Computed values

orthorhombic Mo2TiSi3 (space group No. 38) by MACE-MPA-0 (machine-learned potential) (remark: without LO-TO splitting) -> top zone-centre optical mode 363 cm-1
monoclinic Cu4SnSiS6 (space group No. 8), -1.2% biaxial strain in the (001) plane by PET-OMat-S (machine-learned potential) (remark: without LO-TO splitting) -> top zone-centre optical mode 509 cm-1
monoclinic In2TeSe (space group No. 8), +3% uniaxial strain along [010] by optB88-vdW (remark: doubtful: it relaxed to a cell whose proportions differ from the given one's by over 8%; without LO-TO splitting) -> top zone-centre optical mode 188 cm-1
chalcopyrite magnesium germanium phosphide, -1% biaxial strain in the (100) plane by HISS+SOC (remark: without LO-TO splitting) -> top zone-centre optical mode 412 cm-1
rhombohedral SrSnS3 (space group No. 167) by SevenNet-0 (machine-learned potential) (remark: without LO-TO splitting) -> top zone-centre optical mode 332 cm-1
orthorhombic Ti4CN3 (space group No. 47) by PET-OMAD-S (machine-learned potential) (remark: without LO-TO splitting) -> top zone-centre optical mode 686 cm-1
PSe2 (space group C2) by HSE06+D3(BJ) (remark: without LO-TO splitting) -> top zone-centre optical mode 412 cm-1
ZrCuIn2 (space group P4/mmm) by HSE06 (remark: without LO-TO splitting) -> top zone-centre optical mode 218 cm-1
orthorhombic strontium peroxide (space group No. 71), +2% uniaxial strain along [100] by r2SCAN (remark: without LO-TO splitting) -> top zone-centre optical mode 876 cm-1; vs measured: unstrained SrO2 (I4/mmm): highest zone-centre phonon 865 cm⁻¹ (powder, Raman)
TaWMo4 (space group Cmmm) by EAM (force field) (remark: without LO-TO splitting) -> top zone-centre optical mode 270 cm-1
monoclinic thionyl dichloride (space group No. 11), at 2 GPa by rVV10 (remark: without LO-TO splitting) -> top zone-centre optical mode 1176 cm-1
monoclinic Sb3ScSe2S2Te2 (space group No. 8) by r²SCAN+D3(BJ) (remark: without LO-TO splitting) -> top zone-centre optical mode 272 cm-1
cubic MnFePtGa (space group No. 216) by r2SCAN (remark: doubtful; without LO-TO splitting) -> top zone-centre optical mode 236 cm-1
PH4Br (space group P4/nmm), +1.5% shear strain between [100] and [001] by MACE-MPA-0+D3(BJ) (machine-learned potential) (remark: without LO-TO splitting) -> top zone-centre optical mode 2310 cm-1
monoclinic Hf4Si3Ge (space group No. 6), on the lattice of Pt4Si3Ge by PBEsol (remark: without LO-TO splitting) -> top zone-centre optical mode 507 cm-1
cubic Nb2MoIr (space group No. 225) by PET-OMAD-S (machine-learned potential) (remark: without LO-TO splitting) -> top zone-centre optical mode 206 cm-1